crystal & symmetry & case & method & remark & result & lab value \\
\hline
niobium molybdenum tungsten boride (Nb$_{3}$Mo$_{2}$WB$_{6}$) & #5 & - & HSE06 & - & volume 10.7 Å³/atom & - \\
NiAlGe & F-43m & - & N12 & without LO-TO splitting & highest zone-center phonon frequency 296 cm-1 & - \\
In2GaAlSb4 & I-4 & - & r2SCAN+SOC & doubtful: it includes the strain energy of another functional's geometry & formation energy -0.25 eV/atom & - \\
lithium silver aluminum oxide (LiAg$_{2}$Al$_{3}$O$_{6}$) & #12 & in the unit cell of LiAg$_{2}$Ga$_{3}$O$_{6}$ & HSE06 & - & calculated smallest direct gap 3.125 eV & - \\
ZrPtGa & P63/mmc & -0.75% uniaxial strain along [11-20] & r2SCAN & without LO-TO splitting & highest zone-center phonon frequency 250 cm-1 & - \\
Ca$_{3}$SSe$_{2}$ & #164 & under 2 GPa pressure & r2SCAN & - & calculated band gap 2.45 eV & - \\
gold tin antimonide (AuSnSb) & #156 & under 6 GPa pressure & r2SCAN & - & volume 23.1 Å³/atom & - \\
InGeTe$_{2}$ & #166 & (0001) biaxial strain, ε = -1.5% & PET-OMAD-S (machine-learned potential) & without LO-TO splitting & highest zone-center phonon frequency 154 cm-1 & - \\
KMgZnBO$_{3}$Br$_{2}$ & #146 & - & mBEEF & - & volume 23.1 Å³/atom & - \\
GaAl$_{2}$P$_{2}$N & #44 & - & PET-OMAD-S+D3(BJ) (machine-learned potential) & - & elastic Debye temperature 515.7 K & - \\
Al$_{3}$PAs$_{2}$ & #44 & - & LDA & - & calculated band gap 1.30 eV & - \\
HgZnSeS & #9 & [010] axis strained by +2.4%, remaining dimensions unchanged & r2SCAN & - & energy relative to the unstrained cell 4.228 meV/atom; uniaxial stress, positive in tension 2.302 GPa & - \\
NbAs & I41md & +1.8% shear strain between [100] and [001] & r2SCAN & - & mean distance to the nearest neighbour 2.618 Å; shortest distance from As to its first shell of neighbours 2.611 Å; longest distance from As to its first shell of neighbours 2.639 Å & - \\
InSb-IV & Cmcm & +2.4% uniaxial strain along [001], other dimensions held & r2SCAN-L & - & calculated band gap 0.00 eV & unstrained InSb (F-43m): band gap 0.16 eV \\
V2SSeTe2 & #156 & - & rVV10 & - & density 5.603 g/cm³; mean distance to the nearest neighbour 2.547 Å; lattice constant a 3.539 Å; lattice constant c 12.79 Å; mean distance from the V site to its 6 nearest neighbours 2.603 Å & - \\
intermetallic Ti$_{3}$PtZn$_{2}$ & #99 & - & PET-OMat-S (machine-learned potential) & - & shear modulus (Hill average) 44.06 GPa; Young's modulus (Hill average) 118.0 GPa; elastic constant C11 141.0 GPa; elastic constant C12 120.4 GPa; elastic constant C13 105.2 GPa; elastic constant C33 157.2 GPa & - \\